Q: What does DFT-PBEsol give for FeI3O9 (P63) (remark: not the ground state)?
A: The largest spin moment on one atom is 3.849 μB.
As measured, it has an ordered moment of 4.08 μB (for Fe, 1.6 K, neutron powder diffraction).

Q: What does DFT (LDA) give for GeBiSb3Se7 (P3m1)?
A: The energy of formation is -0.27 eV/atom.

Task: estimate the DFT-PBEsol result for Cu2O (dicopper oxide) (R-3m, rhombohedral) (remark: doubtful).
Answer: static permittivity 5.0
Experiment gives Cu2O (Pn-3m) a static permittivity of 7.1.

Task: estimate the DFT-PBEsol result for L12 triiron aluminide (↑↓↑↓ spin stacking of (111) planes).
Answer: density 7.093 g/cm³ and mean distance to the nearest neighbour 2.484 Å
Measurements on Fe3Al (DO3, Fm-3m) find a density of 6.72 g/cm³ (listed for Cr-containing Fe3Al (about 5% Cr, minor Mo, Nb, Zr, B)).